## CoTiO3 [R-3]
r²SCAN+rVV10 results
remark: doubtful: it includes the strain energy of another functional's geometry
formation energy from the elements: -2.52 eV/atom
observed: formation enthalpy = -1207 kJ/mol (298 K)

## Co [Fm-3m], (001) surface, 10.4 Å film
GGA-PBEsol results
magnetization M: 1.68 μB/atom

## Ti2NbCN2 [P3m1], V_{C}^0 defect, vs. pure elements, 24 atoms/cell
r²SCAN results
E_form: 1.28 eV

## β-SiC (110), H-passivated thin film, t = 15.4 Å
r²SCAN results
calculated band gap: 2.05 eV
observed: bulk SiC (β, sphalerite, F-43m): band gap = 2.3 eV (298 K)

## Zn2HfSnO6 (010) [P2_1/c], 10.7 Å thick
GGA-PBEsol results
surface energy γ: 1.19 J/m²

## SrPbTiSnO6 [F-43m]
revPBE results
remark: doubtful: the cell and its end members may not have kept one structure
energy of mixing ΔE_mix (reference states: Pb2TiSnO6 and Sr2TiSnO6, both in space group Fm-3m): -1.136 meV atom⁻¹

## InGaAsSb (11-20) [R3m], 6.4 Å thick
DFT-LDA results
remark: doubtful: the gap is so narrow that the bands may be crossed or inverted
calculated lowest direct band-gap energy E_dir: 0.306 eV

## KBiS2 [R-3m]
r²SCAN results
V/N: 27.3 A^3/atom
observed: volume = 27.18 Å³/atom (293 K, diffraction)

## MnAu2Al (110) [Fm-3m], 9.0 Å thick
PW91 results
near-Fermi-level density of states (DOS, window half-width ≈ 0.2 eV): 0.450 states/eV per atom
spin polarization near EF: -29.37 %
largest atomic spin magnetic moment: 4.382 μB

## GeSi4 (100) [C2/m], H-passivated thin film, t = 11.3 Å
GGA-PBE results
conduction band minimum below the vacuum level: 3.65 eV

## Zn2STe [R3m], Al_{Zn} defect (next to 3 S and 1 Te), on 1 of 14 sublattice sites
GGA-PBEsol results
a-axis lattice constant: 4.086 Å
cell length c: 19.79 Å
average distance from the dopant site to its 4 nearest neighbors: 2.442 Å
atomic volume change ΔΩ/Ω0: 1.424 %

## SnCd2Se2Te [P3m1], S_{Se} defect (next to 3 Cd and 3 Sn), on 1 of 8 sublattice sites
GGA-PBEsol results
near-Fermi-level density of states (DOS, window half-width ≈ 0.4 eV): 0.135 states/eV per atom